First-principles data

HISS predicts that HfPS (space group P4/nmm) has a near-Fermi-level density of states (DOS, window half-width ≈ 0.2 eV) of 0.191 states/eV per atom.
PET-MAD-S 1.6 (machine-learned potential) predicts that CuSnBiTe (space group R3m) (remark: without LO-TO splitting) has an ω_max(Γ) of 185 cm-1.
HSE06 predicts that MgSn2S3 (space group I4/mmm) has a V/N of 23 Å³/atom.
MS2 predicts that Zn3Se2S (space group Cmc2_1, #36) (remark: doubtful: it includes the strain energy of another functional's geometry) has a formation energy from the elements of -0.7 eV per atom.
HSE06 predicts that In5P4As (space group I-4m2) has a theoretical band-gap energy of 1.1 eV.
r²SCAN gives ZnBe4S2Se3 (space group Imm2, #44) a CBM effective mass of 0.44 m₀.
PET-OMAD-S (machine-learned potential) predicts that wurtzite zinc monoselenide (2 GPa) has a Voigt–Reuss–Hill shear modulus of 27.83 GPa, a Young's modulus (Voigt–Reuss–Hill average) of 73.90 GPa, a C11 of 110.8 GPa, a C12 of 56.95 GPa, a C13 of 44.06 GPa and a C33 of 131.6 GPa. In the lab, ZnSe (F-43m) at ambient pressure shows a shear modulus of 29.1 GPa and a Young's modulus of 69 GPa.
rVV10 gives ZrMo2O8 (space group C2/m) a V/N of 15 Å³/atom. As measured, ZrMo2O8 (C2/c) has a volume of 13.00 Å³/atom (diffraction).
PBEsol gives YPdP (yttrium palladium phosphide) (space group P6_3/mmc, #194) (+3% isotropic strain within the (0001) plane) (remark: without LO-TO splitting) an ω_max(Γ) of 276 cm-1.
HISS predicts that Al7PAs6 (space group R3m, #160) (at the lattice parameters of Ga7PAs6) has a theoretical min. direct gap of 3.291 eV.
r²SCAN predicts that KCuH2 (potassium copper hydride) (space group I-42d, #122) (remark: doubtful) has a CBM effective mass of 0.41 m₀.
HSE06 predicts that Ni5Pb intermetallic (space group R32, #155) (remark: doubtful: the run may have ended in a false, metastable or unconverged electronic or spin state) has a frequency of the lowest Γ-point optical mode (negative values denote imaginary frequencies) of -326.1 cm-1.